We ran PBE0@PBE on half-Heusler lithium zinc nitride and found that its theoretical smallest direct gap is 2.541 eV. In the lab, LiZnN (F-43m) shows a band gap of 1.98 eV (photoacoustic spectroscopy).

We ran HSE06 on KNa2CuO2 (I4mm) and found that its theoretical smallest direct gap is 3.554 eV.

When Zr2N2S (P-3m1) (pressure: 4 GPa) is calculated with B3LYP, the theoretical smallest direct gap is 3.092 eV.

We ran GW (G0W0@PBE) on hexagonal trilithium phosphide ((11-20) biaxial strain, ε = +1%) and found that its theoretical smallest direct gap is 2.910 eV.

We ran GW (G0W0@PBE) on half-Heusler NiHfSi and found that its theoretical smallest direct gap is 1.863 eV.

We ran GW (G0W0@LDA) on marcasite iron disulphide (Pnnm) (pressure: 5 GPa) and found that its theoretical smallest direct gap is 1.200 eV.

When NaTlO2 (R-3m) (at 4.5 GPa) is calculated with PBE0@PBE, the theoretical smallest direct gap is 2.723 eV.

When AlIn2P3 (I-4m2) is calculated with LDA, the theoretical smallest direct gap is 1.147 eV.

We ran HSE06@PBE on ZrSiC2 (P3m1) (-1.2% uniaxial strain along [11-20]) and found that its theoretical smallest direct gap is 1.470 eV.

We ran RPBE on zinc-blende cadmium(II) selenide (F-43m) ((001) biaxial strain, ε = -1%) and found that its theoretical smallest direct gap is 0.564 eV. Experiment gives unstrained CdSe (zincblende, F-43m) a band gap of 1.7 eV (300 K).

We ran PBE on ordered AlP0.5As0.5 (P-4m2) and found that its theoretical smallest direct gap is 1.544 eV.

When zinc-blende aluminium phosphide ((001)-plane biaxial strain: +1%, cell clamped out of plane) is calculated with HSE06, the theoretical smallest direct gap is 3.978 eV. Measurements on unstrained AlP (F-43m) find a smallest direct gap of 3.62 eV (experimental value from Madelung's handbook).